DFT results

* stannite Cu2CdSiTe4 (I-42m): hybrid DFT (HSE06) atomic volume 28.3 Å3/atom
* TiS3 (P21/m): DFT (LDA) atomic volume 17.3 Å3/atom; vs experiment: volume = 18.12 Å³/atom (293 K, diffraction)
* calcium titanium chloride CaTiCl6 (R-3): DFT (r2SCAN) atomic volume 25.3 Å3/atom
* δ-AuSn (P63/mmc), +0.75% uniaxial strain along [0001]: PET-OMAD-S (machine-learned potential) atomic volume 22.5 Å3/atom; vs experiment: unstrained AuSn (P63/mmc): volume = 22.35 Å³/atom (diffraction)
* Ta4MoRuC2N4 (Cm), +1% biaxial strain in the (001) plane: optPBE-vdW atomic volume 11.9 Å3/atom
* Pt2In intermetallic (P6_3/mmc), -1% biaxial strain in the (0001) plane: DFT (PBEsol) atomic volume 16.4 Å3/atom
* nickel diselenide (Pa-3): DFT (LDA) atomic volume 16.2 Å3/atom; vs experiment: volume = 17.65 Å³/atom (diffraction)
* VCo2Sn intermetallic (Fm-3m): hybrid DFT (HSE06) atomic volume 13.5 Å3/atom; vs experiment: volume = 13.46 Å³/atom (diffraction)
* calcium silver antimonide CaAgSb (P-6m2): PET-MAD-S 1.6 (machine-learned potential) atomic volume 26.1 Å3/atom; vs experiment: CaAgSb (Pnma): volume = 24.75 Å³/atom (diffraction)
* NpCuSbO (P4/nmm): DFT (r2SCAN) atomic volume 18.2 Å3/atom
* MgHg5SeTe5 (P3m1): DFT (PBEsol) atomic volume 33.2 Å3/atom
* SbGaCl6 (R-3): hybrid DFT (HSE06) atomic volume 24.9 Å3/atom; vs experiment: SbGaCl6 (P21/c): volume = 29.48 Å³/atom (diffraction)